Calculated properties

Calculations on BST 50/50 (BaSrTi2O6) in P4/mmm with LDA+U yield a calculated energy band gap of 2.07 eV. Experiment gives Ba0.5Sr0.5TiO3 (alloy, Pm-3m) an optical gap of 3.2 eV (film, spin-coated at 8000 rpm on Si(100), annealed 850 C, reflectance Tauc plot). Calculations on the (11-20) surface of WMoN2 in P3m1 (5.6 Å film) with DFT-PBE yield a calculated energy band gap of 0.00 eV. Calculations on TaMoS4 in Pm with PBE+D3(BJ) yield a calculated energy band gap of 0.00 eV. With DFT (LDA), we obtain for a (001)-oriented marcasite-type nickel diantimonide surface (7.8 Å thick layer) a calculated energy band gap of 0.00 eV. Calculations on a (11-20) film of PdAu (about 8 Å thick, with Zn for the outermost Au) with DFT-PBE yield a calculated energy band gap of 0.00 eV. With PBE+D3(BJ), we obtain for a (100)-oriented Cu2SrGe2 surface in I4/mmm (8.4 Å thick layer) a calculated energy band gap of 0.00 eV. Calculations on a two-dimensional crystal of Bi2ScSbTe6 in Cm (2-layer) with SCAN yield a calculated energy band gap of 0.61 eV. With DFT (LDA), we obtain for a (110)-oriented tetragonal chromium monoboride surface (4.1 Å thick layer) a calculated energy band gap of 0.00 eV. Experimentally, bulk CrB (orthorhombic, Bf type, Cmcm) has a band gap of 0 eV (metallic, no gap). Calculations on a (010)-oriented AlGaB2N4 surface in Cm (4.2 Å thick layer) with HSE06@PBE yield a calculated energy band gap of 2.67 eV. Calculations on W4Ti in C2/m with DFT-PBE yield a calculated energy band gap of 0.00 eV. Calculations on scheelite-type strontium tungsten oxide with HSE06@PBE yield a calculated energy band gap of 6.25 eV. Calculations on δ-gallium monoselenide with DFT (LDA) yield a calculated energy band gap of 0.73 eV. Measurements on GaSe (P63mc) find a band gap of 2.3 eV (film, 3 layers, 77 K, scanning tunnelling spectroscopy). With DFT-PBEsol, we obtain for GaInSc2N4 in P2_1/m a calculated energy band gap of 1.36 eV. Calculations on a two-dimensional crystal of ordered W0.5Mo0.5Te2 in Cm (1-layer) with GLLB-SC yield a calculated energy band gap of 1.57 eV. With revPBE+D3(BJ), we obtain for In6C3Te2S in Cm a calculated energy band gap of 0.00 eV. With HSEsol, we obtain for AlN in F-43m a calculated energy band gap of 4.48 eV. Measurements on it find a band gap of 5.34 eV (zincblende). With SCAN, we obtain for ordered Hf0.5Ti0.5O2 in I4_1md a calculated energy band gap of 2.75 eV. When Hf0.5Ti0.5O2 (orthorhombic, Pbcn) is measured, the optical gap is 3.42 eV (film, as deposited, indirect allowed transition, XPS Hf:Ti 0.48:0.52, optical absorption). Calculations on ZnO in F-43m with DFT (LDA) yield a calculated energy band gap of 0.64 eV. Experiment gives it a band gap of 3.27 eV (zinc blende). With hybrid DFT (HSE06), we obtain for TiBaS2O in P4/mmm a calculated energy band gap of 1.04 eV. Calculations on the (11-20) face of cobalt monoaluminide (CoAl) in R-3m (9.4 Å thick layer) with vdW-DF-cx yield a calculated energy band gap of 0.00 eV. In experiments on bulk CoAl (Pm-3m), the band gap is 0 eV (metallic, no gap). With PBE0@PBE, we obtain for a (001)-oriented clinopyroxene magnesium metagermanate surface in C2/c (10.2 Å thick layer) a calculated energy band gap of 5.18 eV. In experiments on bulk MgGeO3 (Pbca), the optical gap is 5.68 eV (polycrystal, 295 K, diffuse reflectance). With hybrid DFT (HSE06), we obtain for a (11-20)-oriented Al2In3P2As3 surface in R3m (6.2 Å thick layer) a calculated energy band gap of 1.20 eV. With PBE0@PBE, we obtain for a two-dimensional crystal of tungsten(IV) telluride (WTe2) in R3m (2-layer) a calculated energy band gap of 2.11 eV. Experimentally, WTe2 (Pmn21) has a band gap of 0.07 eV (nanostructure, 1 layer, micro-focus laser ARPES at 30-40 K). With DFT-PBEsol, we obtain for Ga3P2As in P3m1 a calculated energy band gap of 1.19 eV. With DFT-PBEsol, we obtain for Sn4SiGe3O16 in Immm a calculated energy band gap of 1.19 eV. Calculations on PbSiAsSb in R3m with DFT (LDA) (remark: doubtful: the gap is so narrow that the bands may be crossed or inverted) yield a calculated energy band gap of 0.09 eV. Calculations on a two-dimensional crystal of indium(II) telluride (InTe) in R3m (1-layer) with PBE0@PBE yield a calculated energy band gap of 2.86 eV. In the lab, InTe (P63/mmc) shows a band gap of 1.8 eV (film, 2 layers, scanning tunnelling spectroscopy). With DFT (LDA), we obtain for the (101) face of palladium monosilicide (PdSi) in P4/nmm (11.3 Å thick layer) a calculated energy band gap of 0.00 eV. As measured, bulk PdSi (B31, Pnma) has a band gap of 0 eV (a metal, no gap). Calculations on the (001) face of gold (Au) in Fm-3m (10.3 Å thick layer) with revPBE+D3(BJ) yield a calculated energy band gap of 0.00 eV. Measurements on bulk Au (Fm-3m) find a band gap of 0 eV (a metal, no gap). Calculations on Sn5K4Si7P12 in Pm with PBE0@PBE yield a calculated energy band gap of 2.46 eV. With HSE06@PBE, we obtain for a (11-20)-oriented Al2CS surface in P3m1 (5.2 Å thick layer) a calculated energy band gap of 1.63 eV. With hybrid DFT (HSE06), we obtain for a (010)-oriented α-stannous sulfide surface in Pnma (8.1 Å thick layer) a calculated energy band gap of 1.62 eV. When bulk SnS (orthorhombic (GeS-type, Pnma)) is measured, the band gap is 1.16 eV (single crystal, 20 K, x-polarised optical absorption).